[DFT-LDA] Zr3Au6Fe2Co (C2/m, no. 12): density of states N(E) averaged over approximately E_F ± 0.4 eV = 0.717 states/eV per atom
[r2SCAN meta-GGA] Sr5Ca3N4Se (Cm, no. 8): mean atomic volume = 25.6 Å³ per atom
[HISS+SOC] KAuBr2 (P63/mmc, no. 194) (remark: without LO-TO splitting): ω_max(Γ) = 259 cm-1
[MACE-MPA-0 (machine-learned potential)] CrAu5 (Cmmm, no. 65): polycrystalline shear modulus in the Voigt-Reuss-Hill approximation = 26.64 GPa, E_Hill = 74.89 GPa, ν_H = 0.406, v_L (polycrystal) = 3.221 km s⁻¹, shear sound speed (polycrystalline) = 1.284 km s⁻¹, elastic Debye temperature θ_D = 166.0 K
[B1WC] Li3PSe4 (P-43m): lowest zone-center optical phonon frequency (negative if imaginary) = 57.95 cm-1
[DFT-LDA] PbHg2ZnTe4 (P-4m2, no. 115) (remark: without LO-TO splitting): ω_max(Γ) = 173 cm-1
[r2SCAN meta-GGA] Ti2WIn (P4/mmm), +3% uniaxial strain along [110], other dimensions held (remark: without LO-TO splitting): ω_max(Γ) = 287 cm-1
[DD-r2SCANH] ZrAuGa (F-43m, no. 216): calculated energy gap = 0.94 eV
[PET-MAD-S 1.6 (machine-learned potential)] SrInN (P4/nmm, no. 129): mean atomic volume = 20.9 Å³ per atom
[DFT (PBEsol)] CdMg3O4 (P-4m2) (remark: doubtful): hole effective mass m_h* harmonically averaged over directions = 1.202 m_e
[HISS+SOC] Ag3AuAl4 (P4/mmm, no. 123): calculated energy gap = 0.00 eV
[DFT (PBEsol)] CdMg6S7 (R3m, no. 160): second-order elastic constant C13 = 39.86 GPa, second-order elastic constant C33 = 94.30 GPa, second-order elastic constant C44 = 15.64 GPa, ν_H = 0.359, v_L (polycrystal) = 5.729 km s⁻¹, shear sound speed (polycrystalline) = 2.683 km s⁻¹
[HSE06 hybrid DFT] Mg6ZnSe3Te4 (R3m, no. 160): E_form = -1.11 eV/atom
[rev-vdW-DF2] 2H-WS2: lowest zone-center optical phonon frequency (negative if imaginary) = 26.63 cm-1
[r2SCAN meta-GGA] Sc3Rh2In3 (P-62m, no. 189): mean atomic volume = 19.7 Å³ per atom
[HSE06 hybrid DFT] Mg2Zn2S3Se (P3m1, no. 156): mean atomic volume = 22.2 Å³ per atom
[DFT-LDA] TiTaCr4 (F-43m, no. 216): density of states N(E) averaged over approximately E_F ± 0.2 eV = 0.645 states/eV per atom
[vdW-DF-cx] NaLaVO4 (P4/nmm, no. 129) (remark: not the ground state): density of states N(E) averaged over approximately E_F ± 0.4 eV = 0.444 states/eV per atom, spin polarization near the Fermi level = 65.79 %, maximum local spin moment = 0.696 μ_B
[r2SCAN meta-GGA] NbC (P-6m2, no. 187) (remark: without LO-TO splitting): ω_max(Γ) = 500 cm-1; vs experimental value: NbC (Fm-3m): zone-centre TO phonon 17 THz (zone-centre optical mode, TO and LO not distinguished)
[DFT-LDA] BaSrW2O8 (I-4, no. 82): bulk elastic modulus = 78 GPa
[PET-OMat-S (machine-learned potential)] Mg2MnHf3Ir6 (Immm, no. 71): lowest zone-center optical phonon frequency (negative if imaginary) = 75.97 cm-1
[PET-MAD-S 1.6+D3(BJ) (machine-learned potential)] InAt3 (C2/m): bulk elastic modulus = 21 GPa
[HSE06 hybrid DFT] Sr2Ca (R-3m, no. 166): density of states N(E) averaged over approximately E_F ± 0.2 eV = 1.042 states/eV per atom, average Fermi velocity = 3.769 10⁵ m/s
[MS2] PbGeSi4 (P3m1, no. 156) (remark: doubtful: so small a gap may close between the k-points): calculated energy gap = 0.09 eV
[r2SCAN meta-GGA] Ta2CN (P3m1, no. 156), (0001) biaxial strain, ε = -3%: cell parameter a = 3.154 Å, lattice parameter c = 6.041 Å, theoretical density = 12.38 g/cm3, average distance from each atom to its closest neighbor = 2.032 Å, minimum distance from N to its nearest neighbors = 2.023 Å, longest N bond length in the first coordination shell = 2.089 Å
[DD-r2SCANH] AgSbTe2 (Pnma, no. 62): calculated energy gap = 1.00 eV; vs experimental value: AgSbTe2 (Fm-3m): band gap 0.01 eV (very narrow gap, indirect)
[DFT (PBEsol)] TaNb4Mo (Cmmm), +2% uniaxial strain along [100]: density of states N(E) averaged over approximately E_F ± 0.2 eV = 1.202 states/eV per atom, ΔE vs. the undeformed cell = 4.479 meV/atom, axial stress under uniaxial loading (tensile positive) = 4.112 GPa
[PBEsol0] ordered Mg0.25Hg0.75S (P3m1, no. 156), applied [1-100]–[0001] shear of +2.25%: calculated energy gap = 1.56 eV
[r2SCAN meta-GGA] CrCdInF6 (P312, no. 149): lowest zone-center optical phonon frequency (negative if imaginary) = 50.22 cm-1
[DFT (PBEsol)] Bi2Se3 (P21/m): E_form = -0.36 eV/atom; vs experimental value: Bi2Se3 (R-3m): formation enthalpy -139.6 kJ/mol (powder, 298 K, EMF of concentration cells)
[DD-RSH-CAM] Na2AcLaSe4 (P2/m, no. 10): calculated energy gap = 3.39 eV
[HSE06 hybrid DFT] rock-salt InP (Fm-3m, no. 225), -2.25% uniaxial deformation along [111]: calculated energy gap = 0.00 eV; vs experimental value: unstrained InP (cubic (-43m), F-43m): band gap 1.35 eV